Simulation summary

## hexagonal LiAuCl2 (P6_222, #180)
HSE06 results
theoretical bandgap: 3.24 eV

## CsYHfO4 (P-1)
HSE06 results
theoretical bandgap: 5.38 eV

## cubic cesium hexafluorogermanate (Fm-3m, #225)
HSE06 results
theoretical bandgap: 8.74 eV

## orthorhombic Mn2RhGa (Pmmn, #59)
r²SCAN results
theoretical bandgap: 0.00 eV

## hexagonal TlVF3 (P6_3/mmc, #194)
r2SCAN+rVV10 results
theoretical bandgap: 1.34 eV

## orthorhombic BaAlH3 (Cmcm, #63)
HSE06 results
theoretical bandgap: 1.30 eV

## tetragonal LiAuI2 (I-42d, #122)
PBE results
theoretical bandgap: 1.48 eV

## orthorhombic CsGaTe2 (Immm, #71)
HSE06 results
theoretical bandgap: 1.81 eV

## tetragonal Cs2ZnSnO4 (I-4, #82)
r2SCAN+rVV10 results
theoretical bandgap: 2.65 eV

## orthorhombic Cd2(OH)3F (Imm2, #44)
HSE06 results
theoretical bandgap: 3.50 eV

## orthorhombic Li3ZnInSi2 (I2_12_12_1, #24)
HSE06 results
theoretical bandgap: 0.25 eV

## CeCuNTe (P4/nmm)
HSE06 results
theoretical bandgap: 0.81 eV

## orthorhombic strontium bromide iodide (Pnma, #62)
HSE06 results
theoretical bandgap: 4.57 eV
observed: optical gap 5.7 eV (78 K)

## BiTi8O7 (Cmmm)
r²SCAN results
theoretical bandgap: 0.00 eV

## orthorhombic iridium(III) sulfide (Pbcn, #60)
HSE06 results
theoretical bandgap: 1.79 eV

## orthorhombic Fe3RhO6 (Pna2_1, #33)
r²SCAN results
theoretical bandgap: 1.14 eV

## tetragonal Li2CuInAs2 (I-42d, #122)
r2SCAN+rVV10 results
theoretical bandgap: 0.21 eV

## triclinic LiMo3Se3Br (P-1, #2), spin-restricted
r²SCAN results
theoretical bandgap: 1.47 eV

## monoclinic CaNiO3 (C2/m, #12)
r2SCAN+U results
theoretical bandgap: 1.78 eV

## orthorhombic SnBrCl (Amm2, #38)
HSE06 results
theoretical bandgap: 3.32 eV

## orthorhombic Cs2Mg3SiAs4 (C222, #21)
HSE06 results
theoretical bandgap: 1.75 eV

## RbSiF5 (Pna21)
PBE0 results
theoretical bandgap: 10.21 eV

## trigonal BaGaGeH (P3m1, #156)
HSE06 results
theoretical bandgap: 0.83 eV

## tetragonal La4LuIrPb2 (I4/mcm, #140)
r²SCAN results
theoretical bandgap: 0.00 eV